At the r2SCAN meta-GGA level, FeCo3Pt (space group P21/m) shows an electronic density of states near the Fermi level (within about 0.2 eV) of 0.723 states/eV per atom, a near-E_F spin polarization of -59.52 % and a highest spin magnetic moment among all atomic sites of 3.110 μ_B.
At the r2SCAN meta-GGA level, Sc2Rh4ZnIn (space group R-3m) shows a bulk modulus K of 166 GPa.
According to DFT (PBEsol), ordered Zn0.375Cd0.625S (space group Pm) has an electron effective mass of 0.13 m_e.
According to HSE06 hybrid DFT, CdSnAs2 (space group Pmn21) has a theoretical E_gap of 0.00 eV. Experiment gives CdSnAs2 (I-42d) a band gap of 0.26 eV.